Simulation summary

monoclinic zinc aluminum sulfide (space group Pc) by r2SCANh → volume 21 A^3/atom; vs experimental value: ZnAl2S4 (Fd-3m): volume = 17.88 Å³/atom (diffraction)
orthorhombic SnCu2Tl2S4 (space group C222) by HSEsol → calculated minimum direct band gap 1.17 eV, ρ 6.56 g/cm^3